DFT results

DFT-HSE06 gives PtPbBiO6 in P312 (remark: without LO-TO splitting) a highest phonon wavenumber at q = 0 (without LO–TO splitting) of 586 cm^-1.
DFT (LDA) gives Ti3Co2Cu3 in P-62m an average DOS within approximately ±0.2 eV of the Fermi level of 0.660 states/eV per atom.
M11 gives KIrSe2 in R3m a calculated VBM–CBM gap of 6.3 eV.
r2SCAN+SOC predicts that CoAlGe in P4/nmm ((110) in-plane biaxial strain of +2%) has a calculated VBM–CBM gap of 0.0 eV.
DFT-PBEsol predicts that Fe4Al3 in I4/mmm has a transverse elastic wave velocity in the polycrystal of 3.405 km s⁻¹ and a Debye temperature (elastic) of 491.3 K.
SevenNet-l3i5 (machine-learned potential) gives LaYSn2 in Amm2 a lowest optical-branch frequency at the BZ center (negative for an imaginary mode) of 50.37 cm^-1.
r2SCAN+D3(BJ) predicts that bismuthinite (Bi2S3) in Pnma ((100) in-plane biaxial strain of +1.5%) has an energy relative to the unstrained structure of 3.038 meV/atom and a mean in-plane stress σ∥ (positive = tensile) of 1.269 GPa.
DFT-PBEsol predicts that In2BiAs in I-42d has a stiffness matrix element C44 of 26.04 GPa, a ν_VRH of 0.309, a longitudinal acoustic velocity (polycrystalline average) of 3.280 km s⁻¹, a transverse elastic wave velocity in the polycrystal of 1.725 km s⁻¹ and a Debye temperature (elastic) of 179.6 K.
DFT (LDA) gives Sc2Co2MnFeGe4 in C222 (remark: not the ground state; doubtful) an enthalpy of formation of -0.5 eV per atom.
DFT-HSE06 predicts that Na2ScO6I in R-3 has an enthalpy of formation of -1.7 eV per atom.
Experimentally, LaCo2P2 (tetragonal, I4/mmm) at ambient pressure has an ordered moment of 0.4 μB (for Co). DFT-r2SCAN predicts that ThCr2Si2-type LaCo2P2 in I4/mmm (at 2 gigapascals) has an average DOS within approximately ±0.2 eV of the Fermi level of 0.586 states/eV per atom, a spin polarisation in the vicinity of the Fermi level of 21.88 % and a largest on-site spin moment of 0.675 μ_B.
LDA (VWN) gives Mg3CdO4 in Pmmm (uniaxial strain ε = +0.75% along [100]) a calculated direct gap Eg,dir of 2.681 eV.